Simulation summary

tetragonal LiS₂Y [I4₁/amd, No. 141], biaxially strained by -1.6% in the (001) plane / SevenNet-l3i5 (machine-learned potential) / average volume per atom 20.5 Å3/atom
monoclinic AsIn₄NP₂ [Cm, No. 8] / GFN1-xTB (tight binding) / elastic-constant Debye temperature TD 234.3 K
tetragonal Bi₂CaMgRb₂ [P4̄m2, No. 115] / DFT (LDA) / hole effective mass (harmonic mean over directions) 0.668 m_e
orthorhombic BaCaTe₃Zn [Cmcm, No. 63] / DFT (r2SCAN) / theoretical Eg^dir 1.954 eV
trigonal PtSe₆TiZr [P3m1, No. 156] / r2SCAN+D3(BJ) / formation enthalpy -1.09 eV/atom
rock-salt PbSe [Fm-3m], at 4 GPa / DFT (r2SCAN) / theoretical band gap 0.43 eV; vs measured: PbSe (halite, Fm-3m) at ambient pressure: band gap = 0.27 eV
W3Fe5 [P4/mmm] / MACE-MPA-0 (machine-learned potential) (remark: without LO-TO splitting) / highest Γ-point phonon frequency 205 cm^-1
Si7C [Amm2] / LAK / DOS within ~0.2 eV of EF 0.032 states/eV per atom
CdZn3Se3Te [Cm] / hybrid DFT (HSE06) / average volume per atom 26.0 Å3/atom
monoclinic BCY₁₀ [C2/m, No. 12] / hybrid DFT (HSE06) / formation enthalpy -0.07 eV/atom
WNi8 [I4/mmm] / DFT (r2SCAN) / DOS within ~0.2 eV of EF 1.180 states/eV per atom
orthorhombic Ca₂CdSe₂Te₂Zn [Pmm2, No. 25] / DFT (PBEsol) (remark: doubtful) / mean electronic dielectric constant ε∞ 6.020 / directionally averaged long-wavelength refractive index 2.454
orthorhombic MoO₈V₂ [Cmm2, No. 35], uniaxial strain ∥ [100]: +2%, transverse dimensions constant / hybrid DFT (HSE06) / theoretical Eg^dir 2.643 eV
monoclinic As₃GaIn₃Sb [Pm, No. 6], keeping the In₃GaP₃Sb lattice / PET-MAD-S 1.6 (machine-learned potential) / lowest optical phonon frequency at Γ (imaginary shown as negative) 25.60 cm^-1
tetragonal Al₃P₂Sb [I4̄m2, No. 119], (001)-plane biaxial strain: +2%, cell clamped out of plane / HSEsol / theoretical Eg^dir 1.800 eV
tetragonal Bi₃O₂S₃ [I4/mmm, No. 139], biaxially strained by +0.8% in the (001) plane / r2SCAN+D3(BJ) / strain energy per atom 1.646 meV per atom / mean in-plane stress (negative in compression) 1.591 GPa
orthorhombic Al₂GaSb₃ [Immm, No. 71] / hybrid DFT (HSE06) / lowest optical phonon frequency at Γ (imaginary shown as negative) 23.97 cm^-1
monoclinic La₂P₄ScZr [P2/m, No. 10] / rev-vdW-DF2 (remark: doubtful: it includes the strain energy of another functional's geometry) / formation enthalpy -1.54 eV/atom
rhombohedral CaCu₂Ni [R3m, No. 160] / PET-OMat-S (machine-learned potential) / average volume per atom 17.7 Å3/atom
Y2CrN [R-3m], +3% biaxial strain in the (0001) plane / PBEsol+DMFT / largest long-lived d-shell local moment in the paramagnetic state 4.763 μB / largest instantaneous d-shell magnetic moment 4.792 μB
cinnabar-type CdTe [P3121], +0.5% uniaxial strain along [1-100] / PET-MAD-S 1.6+D3(BJ) (machine-learned potential) (remark: without LO-TO splitting) / highest Γ-point phonon frequency 166 cm^-1; vs measured: unstrained CdTe (F-43m): highest zone-centre phonon = 141 cm⁻¹ (Raman scattering)
LiBiW2O8 [I-4] / DFT (PBEsol) (remark: without LO-TO splitting) / highest Γ-point phonon frequency 896 cm^-1
Pb5C4Ge [I-4m2], +1% biaxial strain in the (001) plane, other dimensions held / PET-OMat-S (machine-learned potential) (remark: without LO-TO splitting) / highest Γ-point phonon frequency 477 cm^-1
monoclinic Cu₄GeSe₆Si [Cm, No. 8] / DFT (PBEsol) / formation enthalpy -0.25 eV/atom